Simulation summary

EuAg2Au3 (P6/mmm) | DFT-PBE | net magnetic moment μ 1.17 Bohr magnetons per atom
W2Co3Ir (R-3m) | rVV10 (remark: doubtful: the result may owe much to the strain of another method's geometry) | net magnetic moment μ 0.33 Bohr magnetons per atom
hcp cobalt(101̄0) surface, 6.5 Å film | DFT-PBE | net magnetic moment μ 1.71 Bohr magnetons per atom
Ni (Fm-3m), (001) surface, 10.6 Å film | WC (remark: doubtful) | net magnetic moment μ 0.66 Bohr magnetons per atom
LaCrGe3 (P63/mmc) | optB88-vdW | net magnetic moment μ 0.24 Bohr magnetons per atom; vs experiment: saturation moment per atom 0.25 μB (hexagonal)
Ni2CdO4 (I41/a) | DFT-PBEsol | net magnetic moment μ 0.28 Bohr magnetons per atom
Co-Fe compound CoFe, (001) thin film, about 8 Å thick ({110} on the underlying cubic axes), with Ru for the outermost Fe | DFT-PBE | net magnetic moment μ 1.86 Bohr magnetons per atom
B1 chromium mononitride | PBE+D2 (remark: not the ground state) | net magnetic moment μ 1.18 Bohr magnetons per atom
Rh-Pd compound RhPd₂, (0001) thin film, about 14 Å thick ({111} on the underlying cubic axes), with Ni for the outermost Pd | r2SCAN+rVV10 | net magnetic moment μ 0.85 Bohr magnetons per atom
RhCo2NiAl4 (P4/mmm) | LAK | net magnetic moment μ 0.19 Bohr magnetons per atom
La4Mn3FeSi4 (I-42m) | DFT-PBEsol | net magnetic moment μ 0.42 Bohr magnetons per atom
tetragonal Fe2B (I4/mcm), (101) surface, 8.0 Å film | DFT-PBEsol | net magnetic moment μ 1.30 Bohr magnetons per atom
Fe-Pt compound FePt₃ (Pmmm, orthorhombic) | DFT (LDA) | net magnetic moment μ 0.89 Bohr magnetons per atom; vs experiment: Fe0.25Pt0.75 (alloy, Fm-3m): saturation moment per atom 0.94 μB (4.2 K, magnetization)
Fe-Co-Pt compound FeCo₂Pt (Pmmm, orthorhombic), (110) face, 8.4 Å film | DFT-PBEsol | net magnetic moment μ 1.65 Bohr magnetons per atom
Ti-Co compound TiCo (Pm3̄m, cubic), (110) face, 6.2 Å film | DFT-PBEsol (remark: doubtful) | net magnetic moment μ 0.02 Bohr magnetons per atom
bcc iron(111) surface (Im3̄m, cubic), 6.5 Å film | DFT-PBE | net magnetic moment μ 2.57 Bohr magnetons per atom